Task: estimate the DFT (LDA) result for ordered Ge₀.₇₅Sn₀.₂₅ (space group P2₁/m) (+0.8% biaxial strain in the (001) plane).
Answer: electronic DOS in a window of about ±0.2 eV centered on the Fermi energy 0.097 states/eV per atom, strain energy 1.272 meV per atom and average in-plane stress (tensile positive) 1.026 GPa

Task: estimate the DFT-PBE result for Fe (iron) (space group I4/mmm) (-1.2% uniaxial strain along [001]).
Answer: atomic volume 10.7 Å^3/atom
Experiment gives unstrained Fe (Im-3m) a volume of 11.64 Å³/atom (10 K, diffraction).

Task: estimate the HSE06@PBE result for ordered Sn₀.₂₅Ge₀.₂₅Si₀.₅O₂ (space group P3) (+0.8% biaxial strain in the (0001) plane).
Answer: calculated electronic band gap 5.33 eV

Task: estimate the PBEsol+D3(BJ) result for ordered Ga₀.₇₅Al₀.₂₅P₀.₇₅As₀.₂₅ (space group Cm) (+3% biaxial strain in the (001) plane).
Answer: calculated electronic band gap 1.00 eV

Q: What does DFT (LDA) give for R8 germanium?
A: The electronic DOS in a window of about ±0.2 eV centered on the Fermi energy is 0.150 states/eV per atom.

Q: What does WC give for C3 N3 Nb2 Zr4 (space group P-3m1) (P-3m1 order with 17% unlike pairs) (remark: doubtful: it includes the strain energy of another functional's geometry)?
A: The total energy with respect to the P-3m1 configuration with 33% unlike-atom pairs is 9.799 meV per atom.

Q: What does DFT-PBEsol give for ordered Ta₀.₅Nb₀.₅P (space group Pmm2) (remark: doubtful)?
A: The mean magnitude of the group velocity on the Fermi surface is 3.520 10⁵ m/s.

Task: estimate the DFT-PBEsol result for C1 Cr1 N1 Nb1 (space group R3m).
Answer: bare c-axis plasma frequency ω_p,c 3.531 eV, product of resistivity and electron mean free path, averaged over directions 12.54 10⁻¹⁶ Ω m², in-plane ρλ product 10.88 10⁻¹⁶ Ω m² and product of resistivity and electron mean free path along the c direction 18.02 10⁻¹⁶ Ω m²